DFT results

compound & symmetry & case & method & remark & result & lab value \\
\hline
CuMnO2 & P-1 & - & WC & - & maximum spin magnetic moment on a single atom 3.418 μ_B & ordered moment 3.05 μB (triclinic, magnetically ordered, powder, for Mn, earlier neutron diffraction) \\
ordered Sn$_{0.5}$Ge$_{0.5}$O$_{2}$ & I4$_{1}$md, #109 & - & PBE & - & formation energy per atom -1.6 eV per atom & - \\
wurtzite CdS (10$\bar{1}$0) & P6$_{3}$mc, #186 & d$_{slab}$ = 10.7 Å & r2SCAN+D4 & - & surface formation energy 0.5 J m-2 & - \\
BaCa$_{2}$F$_{6}$ (010) & Immm, #71 & d$_{slab}$ = 5.8 Å & PBE+D3 & - & E$_{vac}$ − E$_{CBM}$ 2.0 eV & - \\
Cd$_{2}$GeS$_{8}$SiZn$_{2}$ & C2/m, #12 & Al$_{\mathrm{Ge}}$ defect, on 1 of 4 sublattice sites & r²SCAN & doubtful: it includes the strain energy of another functional's geometry & substitution energy -2.0 eV & - \\
ordered Ge$_{0.5}$Si$_{0.5}$O$_{2}$ & P2$_{1}$/c, #14 & - & PBEsol & - & minimum interatomic distance 1.756 Å & - \\
ordered In$_{0.5}$Ga$_{0.5}$N & I$\bar{4}$2d, #122 & Pb$_{\mathrm{Ga}}$ defect, on 1 of 8 sublattice sites & r²SCAN & - & lattice parameter along the a axis 4.827 Å; c lattice constant 9.510 Å; mean dopant-site bond length (CN = 4) 2.214 Å; volumetric strain based on volume per atom 3.193 % & - \\
CoTi (110) & Pm$\bar{3}$m, #221 & d$_{slab}$ = 8.3 Å & PBEsol & doubtful & density of states within about 0.2 eV of the Fermi energy 0.858 states/eV per atom; DOS spin polarization near E$_{F}$ 4.24 %; maximum spin magnetic moment on a single atom 0.246 μ_B & - \\
C$_{2}$SiTa & P6$_{3}$mc, #186 & - & PBEsol & - & lattice parameter along the a axis 3.204 Å; c lattice constant 10.98 Å & - \\
ordered HgTe$_{0.25}$S$_{0.75}$ & P$\bar{4}$3m, #215 & neutral V$_{\mathrm{S}}$ defect, relative to the pure elements, supercell of 32 atoms & PET-MAD-S 1.6 (machine-learned potential) & - & energy of formation 1.0 eV & - \\
NiSi & Pmmn, #59 & neutral V$_{\mathrm{Si}}$ defect, 32 atoms/cell & PBEsol & - & density of states within about 0.4 eV of the Fermi energy 0.234 states/eV per atom & - \\
B8 AlAs & - & neutral Al$_{\mathrm{i}}$ defect, 72 atoms/cell & PBEsol & - & density of states within about 0.4 eV of the Fermi energy 0.168 states/eV per atom & - \\